{"compound": "ilmenite-type CuVO₃", "space_group": "R-3", "system": "Pb substitutional on vanadium, 1/8 substitution", "method": "r2SCAN-L", "net spin magnetisation per cell [μ_B]": 1, "largest single-site spin moment (m_max) [μ_B]": 0.239}
{"compound": "hexagonal WMoRu₃Co₃", "space_group": "P-6m2", "system": "Fe substitutional on Ru, 1/9 substitution", "method": "SevenNet-l3i5 (machine-learned potential)", "energy of substitution [eV]": 0.2}
{"compound": "CuIn", "system": "(10-10) film, with a thickness of about 11 Å", "method": "GGA-PBEsol", "a [Å]": 4.476, "unit cell dimension b [Å]": 5.287, "mean nearest-neighbour distance [Å]": 2.594, "height difference Δz between the highest and lowest atoms [Å]": 9.416}
{"compound": "TiPbO4", "space_group": "I41md", "system": "neutral Ti vacancy, 24-atom cell", "method": "HSE", "remark": "doubtful: the cell's symmetry or starting geometry may have kept it from a lower structure", "net spin magnetisation per cell [μ_B]": 4}
{"compound": "orthorhombic NbMo₅PtAg", "space_group": "Pmm2", "system": "neutral Mo vacancy (site 3 of 3), 32-atom simulation cell", "method": "r²SCAN", "average outward displacement of the defect's nearest neighbors [Å]": -0.027, "maximum change in position of a host atom [Å]": 0.142}
{"compound": "MgZn2SSe2", "space_group": "P3m1", "system": "(11-20) surface, 8.0 Å film", "method": "GGA-PBEsol", "specific surface energy [J/m²]": 0.4}
{"compound": "tetragonal Rb₂MnBr₄", "space_group": "I4/mmm", "system": "Cl substitutional on Br (next to 1 Mn), 1/16 substitution", "method": "r²SCAN", "net spin magnetisation per cell [μ_B]": 0.000, "largest single-site spin moment (m_max) [μ_B]": 4.550}
{"compound": "hexagonal Ti₆CoGa₂", "space_group": "P-62m", "method": "PET-OMat-S (machine-learned potential)", "ΔE_f [eV atom⁻¹]": -0.4}
{"compound": "trigonal Hf₂SnS₆", "space_group": "P-31m", "method": "TM", "remark": "doubtful: it includes the strain energy of another functional's geometry", "ΔE_f [eV atom⁻¹]": -1.3}
{"compound": "orthorhombic LaYbS₃", "space_group": "Cmcm", "method": "r²SCAN", "remark": "doubtful: two programs disagree under PBEsol", "mean atomic volume [Å³ per atom]": 24, "expt.": "volume 23.58 Å³/atom (diffraction)"}
{"compound": "(11-20)-oriented rhombohedral Fe₃Ni₅ surface", "space_group": "R3m", "system": "6.2 Å thin film", "method": "N12", "electron work function [eV]": 4.1}
{"compound": "InGa7TeSe7", "space_group": "P3m1", "system": "neutral Se vacancy (site 6 of 7), 48-atom cell", "method": "rVV10", "average outward displacement of the defect's nearest neighbors [Å]": -0.267, "maximum change in position of a host atom [Å]": 0.554}
{"compound": "tetragonal Y₄Au₃Zn", "space_group": "P4/mmm", "system": "neutral Au antisite on the Zn site, 32-atom simulation cell", "method": "HSEsol", "N(E) within ~0.4 eV of E_F [states/eV per atom]": 0.480}
{"compound": "hexagonal AgZn₂", "space_group": "P6₃/mmc", "method": "vdW-DF2", "remark": "doubtful", "N(E) within ~0.4 eV of E_F [states/eV per atom]": 0.256}
{"compound": "monoclinic In₆Al₂N₅P₃", "space_group": "Cm", "system": "neutral In vacancy (site 6 of 6), 32-atom simulation cell", "method": "r2SCAN+SOC", "N(E) within ~0.4 eV of E_F [states/eV per atom]": 0.341}
{"compound": "δ-GaSe", "space_group": "P6₃mc", "system": "Cd substitutional on Ga (site 2 of 4), Cd doping level: 4.17%", "method": "r2SCAN+D3(BJ)", "a [Å]": 3.780, "lattice constant c [Å]": 31.78, "⟨d⟩ from the doped site to its 4 NNs [Å]": 2.591, "lattice volume change on a per-atom basis [%]": 0.049}
{"compound": "(10-10)-oriented hexagonal SrPd₂Ga surface", "space_group": "P6₃/mmc", "system": "7.5 Å thin film", "method": "HSE", "remark": "doubtful: it includes the strain energy of another functional's geometry", "specific surface energy [J/m²]": 1.1}
{"compound": "(001)-oriented monoclinic TaO₂ surface", "space_group": "P2₁/c", "system": "5.1 Å thin film", "method": "SG4", "CBM depth below vacuum [eV]": 3.7}
{"compound": "cubic CaAu₇", "space_group": "Fm-3m", "method": "r²SCAN", "a [Å]": 8.383}
{"compound": "(110)-oriented tetragonal Y₅Cu₄Ga surface", "space_group": "P4/mmm", "system": "4.9 Å thin film", "method": "HSE", "theoretical E_g [eV]": 0.0}
{"compound": "orthorhombic MgSiSbAs", "space_group": "I2₁2₁2₁", "method": "HSE", "theoretical E_g [eV]": 1.3}
{"compound": "monoclinic Sc₂HfTaC₄", "space_group": "P2/m", "system": "neutral Sc vacancy (site 1 of 2), 32-atom supercell, referenced to the pure elements", "method": "GGA-PBEsol", "E_f [eV]": 8.3}
{"compound": "orthorhombic W₂GeSi₃", "space_group": "Immm", "method": "r²SCAN", "a [Å]": 4.585, "unit cell dimension b [Å]": 7.895, "lattice constant c [Å]": 9.174, "ρ [g cm⁻³]": 10.49, "mean nearest-neighbour distance [Å]": 2.590, "minimum atomic pair distance r_min [Å]": 2.560}
{"compound": "Ta5Te2", "space_group": "I4/mmm", "method": "r2SCAN+D3(BJ)", "ΔE_f [eV atom⁻¹]": -0.2}
{"compound": "Rb4BeP2", "space_group": "R-3m", "system": "(11-20) surface, 5.7 Å film", "method": "r²SCAN", "theoretical E_g [eV]": 0.7}
{"compound": "monoclinic Fe₂Ru₃Co₄Ni", "space_group": "Pm", "method": "GGA-PBEsol", "N(E) within ~0.4 eV of E_F [states/eV per atom]": 1.320, "spin polarization around the Fermi energy [%]": -5.84, "largest single-site spin moment (m_max) [μ_B]": 2.430}
{"compound": "orthorhombic KAgCO₃", "space_group": "Ibca", "system": "S substitutional on O (4-fold site), 1/12 substitution", "method": "DD-r2SCANH", "theoretical largest gap near E_F [eV]": 5.323, "theoretical gap between the highest occupied and lowest unoccupied levels [eV]": 5.323}
{"compound": "Co₂PtNi₂", "system": "(110) film, ~7 Å thick, indexed on the ordered crystal's axes, outermost Pt replaced by Pd", "method": "GGA-PBEsol", "electron work function [eV]": 4.9}
{"compound": "triclinic Pb₂Cd₂S₃Te", "space_group": "P1", "system": "neutral S vacancy (site 2 of 3), 32-atom simulation cell", "method": "MN12-SX", "theoretical gap between the highest occupied and lowest unoccupied levels [eV]": 0.655}
{"compound": "MgAu8Al2", "space_group": "P-1", "system": "Hg substituting for Al, 1 in 6", "method": "GGA-PBEsol", "N(E) within ~0.4 eV of E_F [states/eV per atom]": 0.254}
{"compound": "rhombohedral Cd₄Hg₃S₆Se", "space_group": "R3m", "system": "neutral S vacancy (site 6 of 6), 42-atom supercell, referenced to the pure elements", "method": "GGA-PBEsol", "E_f [eV]": 2.0}
{"compound": "trigonal Fe₂Te", "space_group": "P-3m1", "system": "Ru substitutional on Fe (10-fold site), 1/16 substitution", "method": "PET-OMat-S (machine-learned potential)", "remark": "doubtful: it includes the strain energy of another functional's geometry", "energy of substitution [eV]": 0.2}